{"formula": "Sr6N2BiAs", "sg": "Fm-3m", "case": "on the lattice of Sr6N2BiSb", "xc": "PET-OMAD-S (machine-learned potential)", "remark": "without LO-TO splitting", "maximum zone-center phonon frequency (no LO-TO splitting) [cm^-1]": 417}
{"formula": "indium phosphide (InP)", "case": "+3% biaxial strain in the (001) plane, other dimensions held", "xc": "DFT (PBEsol)", "remark": "without LO-TO splitting", "maximum zone-center phonon frequency (no LO-TO splitting) [cm^-1]": 276, "experimental value": "InP (F-43m): highest zone-centre phonon 304 cm⁻¹ (at room temperature, by Raman scattering, on a single crystal)"}
{"formula": "titanium trialuminide (TiAl3)", "sg": "I4/mmm", "case": "on the lattice of VAl3", "xc": "DFT (PBEsol)", "remark": "without LO-TO splitting", "maximum zone-center phonon frequency (no LO-TO splitting) [cm^-1]": 384}
{"formula": "cesium rubidium zirconium iodide (CsRbZrI6)", "sg": "F-43m", "xc": "DFT (PBEsol)", "remark": "without LO-TO splitting", "maximum zone-center phonon frequency (no LO-TO splitting) [cm^-1]": 180}